With GGA-PBE, we obtain for tetragonal V3O2N (space group P4/mmm) a computed band gap of 0.00 eV. Calculations on hexagonal Ti2FeN (space group P63/mmc) with r²SCAN yield a theoretical density of 5.71 g/cm3, a signed distance to the hull of all other phases (positive above) of 199 meV atom⁻¹, a crystal binding energy relative to isolated atoms of 5.63 eV/atom and an electronic DOS g(E_F) of 0.44 per eV per atom. With HSE, we obtain for cubic dipotassium sodium hexafluoroaluminate (space group Fm-3m) a computed minimum direct band gap of 9.51 eV. Calculations on Bi2Br3F3 (space group C2/m) with GGA-PBE yield a magnetization M of 0.00 μB per atom. Calculations on GdTaGe (space group P4/nmm) with r²SCAN yield an elastic shear modulus of 60 GPa and an elastic modulus of 151 GPa. Calculations on hexagonal Li2NbSe2Br (space group P-6m2) with HSE06+D3 yield a magnetization M of 0.00 μB per atom. With r²SCAN, we obtain for tetragonal Na2CaGeO4 (space group I-42m) a computed band gap of 3.69 eV. Calculations on hexagonal Sc3SnB4 (space group P-6m2) with GGA-PBE yield an elastic shear modulus of 108 GPa and an elastic modulus of 256 GPa. With r²SCAN+rVV10, we obtain for monoclinic Bi2GaAlO6 (space group Cm) a theoretical density of 8.25 g/cm3 and a crystal binding energy relative to isolated atoms of 4.90 eV/atom. Calculations on monoclinic LiMnSi2O6 (space group C2/c) with r²SCAN+U yield a site magnetic moment (max.) of 3.30 Bohr magnetons, a μ_0M of 0.00 T and an energy by which FM order is favored over the best competing order of -1 meV per magnetic atom. Calculations on TiNbOs2 (space group Fm-3m) with GGA-PBE yield a magnetization M of 0.00 μB per atom. With r²SCAN+rVV10, we obtain for tetragonal chromium(II) sulfide (space group P42/mmc) a magnetization M of 0.00 μB per atom. With a learned potential, on a structure that the potential relaxed and DFT didn't, we obtain for SrSm3Fe4O11 (space group P1) a volume after relaxation with a machine-learning interatomic potential instead of DFT of 12.16 Å³ per atom, a formation energy from a machine-learning potential on its own relaxed structure without DFT relaxation of -2.668 eV/atom and an energy relative to competing phases from a machine-learning potential, on a geometry optimized with the potential but not with DFT of 74 meV atom⁻¹. Calculations on rhombohedral ZrOSe (space group R-3m) with r²SCAN+rVV10 yield a theoretical density of 5.73 g/cm3, a signed distance to the hull of all other phases (positive above) of 55 meV atom⁻¹ and a crystal binding energy relative to isolated atoms of 6.47 eV/atom. With DD-r²SCANH, we obtain for monoclinic lithium metavanadate a computed band gap of 5.90 eV. When it is measured, the band gap is 3.1 eV (powder, 295 K, diffuse reflectance). Calculations on orthorhombic V2SiO4 (space group Pnma) with r²SCAN+U yield a theoretical density of 4.16 g/cm3 and a signed distance to the hull of all other phases (positive above) of 26 meV atom⁻¹.